First-principles data

DFT-LDA gives trigonal NbPCl (P3m1, trigonal) a calculated E_gap of 0.00 eV. PBE+D3(BJ) gives trigonal CdB2I8 (P-3m1, trigonal) (in the ZnB2I8 lattice) a calculated direct band gap of 0.561 eV. HSE predicts that orthorhombic P2S5 (Fdd2, orthorhombic) has a calculated direct band gap of 2.585 eV. GFN1-xTB (tight binding) gives WZ InAs a cell volume per atom of 28.1 Å³ per atom. Experimentally, InAs (F-43m) has a volume of 27.79 Å³/atom (diffraction). GFN1-xTB (tight binding) gives monoclinic Ge2Si3 (Cm, monoclinic) a mh* (harmonic average over directions) of 0.212 m0. HSE predicts that trigonal InScN2 (P3m1, trigonal) has a calculated E_gap of 2.51 eV. GGA-PBE gives rock-salt TiC (Fm-3m, cubic) a cell volume per atom of 10.2 Å³ per atom. As measured, it has a volume of 10.13 Å³/atom (diffraction). GGA-PBEsol predicts that tetragonal Mn6RuPdN2 (P4/mmm, tetragonal) ((001) in-plane biaxial strain of +0.75%) (remark: doubtful) has a N(E) within ~0.2 eV of EF of 0.776 states/eV per atom, a spin polarisation near the Fermi level of 12.14 % and a maximum spin magnetic moment on a single atom of 3.258 Bohr magnetons. GGA-PBE predicts that cubic Tb3Al (Pm-3m, cubic) has an a-axis length of 4.739 angstrom, a mass density of 7.860 g/cm³, an average nearest-neighbor distance of 3.351 angstrom, a shortest Al–X distance (X in the first shell) of 3.351 angstrom and a longest Al bond length in the first coordination shell of 3.351 angstrom. SCAN gives rock-salt LiCl (Fm-3m) a cell volume per atom of 16.7 Å³ per atom. In experiments on it, the volume is 17.00 Å³/atom (diffraction). GGA-PBEsol gives SrGa2 (P6/mmm) (+0.8% uniaxial strain along [1-100]) a calculated E_gap of 0.00 eV. PBE+U predicts that triclinic Fe6NiO8 (P-1, triclinic) has a maximum spin magnetic moment on a single atom of 4.250 Bohr magnetons. r2SCAN+D3(BJ) gives monoclinic AuCu2Sn3 (Cm, monoclinic) ((001) in-plane biaxial strain of +1.5%) a N(E) within ~0.4 eV of EF of 0.343 states/eV per atom, a strain energy per atom of 3.647 meV atom⁻¹ and an average of the two in-plane principal stresses (tension taken as positive) of 2.007 GPa. GGA-PBEsol gives Mg4CdO5 (Immm) (at 2 GPa) a calculated direct band gap of 2.840 eV. r²SCAN predicts that cubic GeTi2SnO6 (Fm-3m, cubic) (remark: doubtful) has an average electron effective mass of 0.66 m0. GGA-PBE predicts that Pt3Cd3Ga2 (Pmm2) has a formation energy per atom of -0.24 eV atom⁻¹. GGA-PBE gives monoclinic Ge6C5 (C2/m, monoclinic) (remark: doubtful: it includes the strain energy of another functional's geometry) a formation energy per atom of 1.15 eV atom⁻¹. r²SCAN predicts that monoclinic Ga5AlP6 (Cm, monoclinic) (+4.5% (001) biaxial strain, out-of-plane dimension fixed) has a calculated E_gap of 1.52 eV. LAK gives Cs2AgSbBr6 double perovskite (Fm-3m, cubic) (remark: doubtful: it includes the strain energy of another functional's geometry) a formation energy per atom of -1.41 eV atom⁻¹. GGA-PBEsol gives hexagonal Ba2Mn2As2O (P63/mmc, hexagonal) (remark: not the ground state) a cell volume per atom of 23.0 Å³ per atom. PBE+D3 predicts that Cs2CaZnBr6 (Fm-3m) (remark: doubtful) has a mh* (harmonic average over directions) of 1.235 m0. HSE06@PBE predicts that tetragonal SnMgO2 (P4mm, tetragonal) has a calculated direct band gap of 2.783 eV. MACE-MPA-0 (machine-learned potential) predicts that hexagonal SnGe (P63mc, hexagonal) has a cell volume per atom of 28.6 Å³ per atom. GGA-PBEsol predicts that cubic ZrO2 (Fm-3m, cubic) has a mh* (harmonic average over directions) of 0.698 m0, an arithmetic mean of the Voigt and Reuss shear moduli of 110.3 GPa, a polycrystalline Young's modulus (Hill) of 289.1 GPa, a single-crystal elastic constant C11 of 548.9 GPa and a single-crystal elastic constant C12 of 107.2 GPa. In experiments on ZrO2 (Fm-3m), the Young's modulus is 200 GPa (cubic, ceramic, 293 K), the C11 is 410 GPa (cubic, single crystal) and the C12 is 110 GPa (cubic, single crystal, Y2O3-stabilised, 4-20 wt% Y2O3). In experiments on ZrO2 (baddeleyite, P21/c), the shear modulus is 97 GPa. revTPSS gives orthorhombic TiMoAl4 (Amm2, orthorhombic) a N(E) within ~0.2 eV of EF of 0.628 states/eV per atom. MACE-MPA-0 (machine-learned potential) predicts that tetragonal NaLaBi (I4/mmm, tetragonal) has an arithmetic mean of the Voigt and Reuss shear moduli of 12.91 GPa, a polycrystalline Young's modulus (Hill) of 32.84 GPa, a single-crystal elastic constant C11 of 42.54 GPa, a single-crystal elastic constant C12 of 10.62 GPa, a single-crystal elastic constant C13 of 14.67 GPa and a single-crystal elastic constant C33 of 53.01 GPa. DFT-LDA gives orthorhombic NbRuIrCo (Pmmm, orthorhombic) a cell volume per atom of 13.2 Å³ per atom. GGA-PBE predicts that monoclinic NaOH (P21/m) (-1% biaxial strain in the (001) plane) has a cell volume per atom of 11.0 Å³ per atom. When unstrained NaOH (P21/m) is measured, the volume is 10.98 Å³/atom (diffraction). PET-MAD-S 1.6 (machine-learned potential) gives Mg2AsTe2 (P63/mmc) (at 1.5 GPa) (remark: doubtful: it relaxed to a cell whose proportions differ from the given one's by over 8%) a cell volume per atom of 24.6 Å³ per atom. GGA-PBEsol predicts that trigonal CSi7 (P3m1, trigonal) has a cell volume per atom of 17.4 Å³ per atom. MACE-MPA-0 (machine-learned potential) predicts that rhombohedral ZrTa3AlC5 (R3m, rhombohedral) (uniaxial strain ε = -0.75% along [0001]) has a cell volume per atom of 11.3 Å³ per atom. rev-vdW-DF2 gives WMoS3Se (P3m1) (+1.6% biaxial strain in the (0001) plane, other dimensions held) a calculated direct band gap of 0.865 eV.